## TaRu2(001) (space group I41/amd), d_slab = 18.0 Å
DFT-HSE06 results
mean density of states in a window of roughly ±0.2 eV centred on E_F: 0.621 states/eV per atom

## Hf2TiTe6 (space group C2/m)
DFT-r2SCAN results
remark: doubtful: it includes the strain energy of another functional's geometry
heat of formation: -0.92 eV atom⁻¹

## SrPtAgGa2(100) (space group P4/nmm), d_slab = 6.6 Å
DFT-PBEsol results
E_surf: 0.98 J/m^2

## GaI2 (space group C2/m)
HSE06+D3(BJ) results
calculated max. energy gap near E_F: 2.242 eV
calculated E_LUMO − E_HOMO: 2.242 eV

## Fe2IrAl3(110) (space group P4/mmm), d_slab = 4.1 Å
DFT-r2SCAN results
total magnetic moment per atom: 0.84 μ_B/atom

## B2 DyCd(110), d_slab = 13.1 Å
DFT-PBEsol results
work function: 3.40 eV

## WIrO6 (space group Fm-3m), Nb substituting for W, 1 in 4
r2SCAN+rVV10 results
substitution energy: -0.67 eV

## Zr8C4O3 (space group C2/m)
r2SCAN+D3(BJ)-ATM results
mean density of states in a window of roughly ±0.4 eV centred on E_F: 0.332 states/eV per atom

## In2Al2BAs5 (space group R3m)
MACE-MPA-0 (machine-learned potential) results
V/N: 24.0 Å3/atom

## Na2TiO3, (001)-cut slab, t ≈ 8 Å, outermost Na atoms replaced with Li
optB86b-vdW results
IP: 6.36 eV

## LiMoS2 (space group P-1), neutral S vacancy (site 2 of 4), 32-atom cell
AM05 results
calculated max. energy gap near E_F: 0.481 eV
calculated E_LUMO − E_HOMO: 0.481 eV

## Ca2Zn3InGa4 (space group C222), substitutional Zr impurity at the Ca site (ZrCa), substituted fraction x = 1/6
MACE-MPA-0 (machine-learned potential) results
substitution energy: 1.20 eV

## Cu7Al (space group Fm-3m), neutral Al vacancy (VAl), Al-rich limit, 32-atom supercell
DFT-PBEsol results
E_form: 2.11 eV

## Ru3Ir(10-10) (space group P63/mmc), d_slab = 9.3 Å
DFT-r2SCAN results
avg. NN distance r_NN: 2.612 Å
film thickness (nucleus to nucleus): 7.564 Å
minimum atomic pair distance r_min: 2.593 Å

## SrGa2O4 (space group Fd-3m)
r2SCAN+D3(BJ)-ATM results
V/N: 12.5 Å3/atom
measured: SrGa2O4 (P21/c): volume 14.42 Å³/atom (diffraction)

## In8Te2Se3S3 (space group Cm), 2D sheet, 1 monolayer
MS1 results
remark: doubtful
EA: 4.03 eV

## TiNb3Co8 (space group P3m1), substitutional Zr impurity at the Nb site (ZrNb) (next to 12 Co and 4 Nb), substituted fraction x = 1/9
DFT-r2SCAN results
remark: doubtful
mean density of states in a window of roughly ±0.4 eV centred on E_F: 1.229 states/eV per atom
spin polarization near the Fermi level: -19.86 %
net spin magnetic moment per cell: 34.5 μB
maximum spin magnetic moment on a single atom: 1.740 μB

## alpha-Zn2SiO4
DFT-r2SCAN results
V/N: 12.4 Å3/atom
measured: volume 12.42 Å³/atom (diffraction)

## PtAu3, (11-20)-cut slab, ≈7-Å-thick layer, film plane {110} in the underlying cubic frame
vdW-DF3-opt1 results
calculated E_gap: 0.00 eV

## NiCu3Al2 (space group P3m1)
v2-sregTM results
remark: doubtful: a missing or small moment may come from starting with too little spin, or none
mean density of states in a window of roughly ±0.4 eV centred on E_F: 0.519 states/eV per atom

## ordered W0.6Mo0.4(010) (space group Fmmm), d_slab = 4.5 Å
SevenNet-l3i5 (machine-learned potential) results
E_surf: 2.97 J/m^2

## double perovskite Cs2AgAuCl6(100) (space group I4/mmm), d_slab = 3.6 Å
DFT-PBEsol results
E_surf: 0.15 J/m^2

## HfZr2TiN4 (space group P-6m2)
MACE-MPA-0 (machine-learned potential) results
stiffness matrix element C44: 113.4 GPa
ν (Hill average): 0.253
longitudinal wave speed c_L in a polycrystal: 7.199 km s⁻¹
S-wave velocity of the polycrystalline material: 4.141 km s⁻¹
Debye temperature from elastic wave velocities: 608.2 K

## WRh3Al2 (space group P4/mmm)
DFT (LDA) results
mean density of states in a window of roughly ±0.4 eV centred on E_F: 0.381 states/eV per atom

## K2Al2O3F2 (space group C2/m), substitutional P impurity at the O site (PO) (4-fold site), substituted fraction x = 1/12
DFT-HSE06 results
lattice constant a: 11.54 Å
b: 8.380 Å
lattice constant c: 6.264 Å
average nearest-neighbor distance at the 2-coordinate dopant site: 2.300 Å
per-atom volume change ΔV/V_0: 6.502 %

## Ba2Au4Sn3Sb (space group C222), substitutional Ag impurity at the Au site (AgAu) (site 1 of 3), substituted fraction x = 1/12
DFT-PBEsol results
mean density of states in a window of roughly ±0.4 eV centred on E_F: 0.448 states/eV per atom

## Y2VPO8 (space group I-4m2), substitutional Ge impurity at the P site (Ge_P), substituted fraction x = 1/4
DD-RSH-CAM results
calculated max. energy gap near E_F: 4.553 eV
calculated E_LUMO − E_HOMO: 1.836 eV
net spin magnetic moment per cell: 1 μB
maximum spin magnetic moment on a single atom: 0.256 μB

## AuSbS2 (space group P-1)
DFT-HSE06 results
remark: doubtful: it includes the strain energy of another functional's geometry
heat of formation: -0.14 eV atom⁻¹

## Zr3NbTe8 (space group R-3m), Sb substituting for Nb, 1 in 4
r2SCAN+D3(BJ) results
substitution energy: 1.43 eV

## MgBePbGeP4 (space group I-4)
DFT (LDA) results
electron effective mass: 0.32 m0

## Mg2VO3 (space group C2/m), neutral vanadium on the Mg site, 48 atoms per supercell
DFT-PBEsol results
mean outward displacement of first-shell atoms from the defect site: 0.031 Å
maximum atomic displacement in the host lattice: 0.144 Å

## HfSnO4 (space group P-421m), neutral Sn on the Hf site (SnHf), 24 atoms per supercell
DFT-r2SCAN results
mean outward displacement of first-shell atoms from the defect site: -0.013 Å
maximum atomic displacement in the host lattice: 0.022 Å